First-principles data

disodium sulfite (P3̄)
functional: r2SCAN meta-GGA
lattice parameter a: 5.461 angstrom
c: 6.068 angstrom
expt.: a = 5.44, c = 6.13 Å (G3_2)

Bi₃O₄Cl (C2/c)
functional: r²SCANh
lattice parameter a: 19.423 angstrom
lattice parameter b: 5.675 angstrom
c: 5.720 angstrom
beta: 105.24 °

cobaltous bromide (P3̄m1)
functional: vdW-DF2
lattice parameter a: 3.893 angstrom
c: 6.198 angstrom
expt.: a = 3.728 Å (CdI2 type)

barium sulphate (Pnma)
functional: HSEsol
lattice parameter a: 8.807 angstrom
lattice parameter b: 5.411 angstrom
c: 7.105 angstrom
expt.: a = 8.872, b = 5.452, c = 7.149 Å (powder XRD at ambient conditions, on the paper's own axes)

double perovskite strontium yttrium tantalate
functional: HSE06 hybrid DFT
lattice parameter a: 5.796 angstrom
lattice parameter b: 5.878 angstrom
c: 10.057 angstrom
beta: 125.00 °

lanthanum hexaboride (Pm3̄m)
functional: r2SCAN meta-GGA
lattice parameter a: 4.153 angstrom
expt.: a = 4.15 Å (D2_1 (CaB6 type))

barium gadolinium niobate (I4/m)
functional: r²SCAN0
lattice parameter a: 5.968 angstrom
c: 8.522 angstrom
expt.: a = 5.999, c = 8.52 Å (diffraction)

mercury thioindate (Fd3̄m)
functional: LAK
lattice parameter a: 11.078 angstrom
expt.: a = 10.812 Å (spinel)

YAG (yttrium aluminium garnet)
functional: LAK
lattice parameter a: 12.079 angstrom
expt.: a = 12.01 Å (garnet, 298 K)

akimotoite (magnesium metasilicate) (R3̄)
functional: MS2
lattice parameter a: 4.731 angstrom
c: 13.539 angstrom
expt.: a = 4.728, c = 13.559 Å (ilmenite type)

wurtzite zinc monosulfide
functional: PBE+D3
lattice parameter a: 3.795 angstrom
c: 6.233 angstrom
expt.: a = 3.823, c = 6.261 Å (hexagonal, 299 K)

chalcopyrite magnesium silicon diphosphide
functional: optB86b-vdW
lattice parameter a: 5.735 angstrom
c: 10.194 angstrom
expt.: a = 5.72, c = 10.12 Å (chalcopyrite, 298 K)

AgTe (Pnma)
functional: OFR2
lattice parameter a: 19.754 angstrom
lattice parameter b: 8.892 angstrom
c: 4.673 angstrom
expt.: a = 20.1, b = 8.882, c = 4.614 Å (diffraction, on the paper's own axes)

Pb₂VO₂(SeO₃)₂Cl (P2₁)
functional: r²SCAN0
lattice parameter a: 8.384 angstrom
lattice parameter b: 5.269 angstrom
c: 10.792 angstrom
beta: 112.43 °
expt.: a = 8.333, b = 5.317, c = 10.71 Å (single crystal, 293 K, single-crystal X-ray diffraction, on the paper's own axes)

La₃Ni intermetallic (Pnma)
functional: rVV10
lattice parameter a: 7.234 angstrom
lattice parameter b: 10.293 angstrom
c: 6.640 angstrom

uranium tetraboride (P4/mbm)
functional: r²SCAN+D3
lattice parameter a: 7.065 angstrom
c: 3.990 angstrom
expt.: a = 7.075, c = 3.979 Å (UB4 type, X-ray diffraction)

CeSn3 (Pm-3m)
functional: r²SCAN+D4
lattice parameter a: 4.701 angstrom
expt.: a = 4.711 Å (cubic)

1T-TiTe2 (P-3m1)
functional: B3LYP
remark: it relaxed far from the starting structure
lattice parameter a: 3.888 angstrom
c: 9.775 angstrom
expt.: a = 3.763 Å (CdI2 type)

CrB-type ScSi (Cmcm)
functional: AM05
lattice parameter a: 3.943 angstrom
lattice parameter b: 9.821 angstrom
c: 3.637 angstrom
expt.: a = 3.988, b = 9.882, c = 3.659 Å (powder, experimental cell quoted from ICSD 42946, on the paper's own axes)

celestine (strontium sulphate)
functional: DFT-LDA
lattice parameter a: 8.204 angstrom
lattice parameter b: 5.233 angstrom
c: 6.747 angstrom
expt.: a = 8.36 Å (synchrotron powder XRD, on the paper's own axes)

platinous sulfide (P4₂/mmc)
functional: vdW-DF-cx
lattice parameter a: 3.476 angstrom
c: 6.118 angstrom
expt.: a = 3.47, c = 6.1 Å (cooperite)

rhenium silicide Re₄Si₇ (Cm)
functional: DFT (PBE)
lattice parameter a: 23.268 angstrom
lattice parameter b: 3.158 angstrom
c: 8.339 angstrom
beta: 92.80 °

Nd2Ti2O7 (P21)
functional: DFT-LDA
lattice parameter a: 7.583 angstrom
lattice parameter b: 5.402 angstrom
c: 12.883 angstrom
beta: 98.54 °
expt.: a = 7.67, b = 5.46, c = 12.99 Å (on the paper's own axes)

gallium tin selenide Ga₄SnSe₇ (Pc)
functional: rVV10
lattice parameter a: 7.738 angstrom
lattice parameter b: 6.786 angstrom
c: 13.277 angstrom
beta: 107.12 °
expt.: a = 7.577, b = 6.666, c = 13.023 Å (293 K, X-ray diffraction, on the paper's own axes)

iridium(IV) selenide (Pnma)
functional: r²SCANh
lattice parameter a: 21.041 angstrom
lattice parameter b: 3.750 angstrom
c: 5.962 angstrom
expt.: a = 20.94, b = 3.74, c = 5.93 Å (diffraction, on the paper's own axes)

vanadium trichloride (R3̄)
functional: DFT (PBE)
lattice parameter a: 6.248 angstrom
c: 20.100 angstrom
expt.: a = 6.02, c = 17.38 Å (DO5)

lutetium monosilicide (Cmcm)
functional: revPBE
lattice parameter a: 4.178 angstrom
lattice parameter b: 10.339 angstrom
c: 3.779 angstrom
expt.: a = 4.15, c = 3.75 Å (on the paper's own axes)

GdNi intermetallic (Cmcm)
functional: RPBE
lattice parameter a: 3.841 angstrom
lattice parameter b: 10.580 angstrom
c: 4.229 angstrom
expt.: a = 3.778, b = 10.334, c = 4.238 Å (295 K, on the paper's own axes)

Co₂Al₅ intermetallic (P6₃/mmc)
functional: HSEsol
lattice parameter a: 7.542 angstrom
c: 7.472 angstrom
expt.: a = 7.671, c = 7.608 Å (Co2Al5 type)

cesium mercury sulfide Cs₂Hg₆S₇ (P4₂nm)
functional: r²SCAN-L
lattice parameter a: 14.200 angstrom
c: 4.224 angstrom
expt.: a = 13.958, c = 4.159 Å (tetragonal)

body-centered cubic elemental sodium
functional: DFT (PBE)
lattice parameter a: 4.197 angstrom
expt.: a = 4.29 Å (cubic)

SiP2O7 (Pa-3)
functional: r²SCANh
lattice parameter a: 7.645 angstrom
expt.: a = 7.46 Å (cubic high-temperature form, X-ray powder diffraction)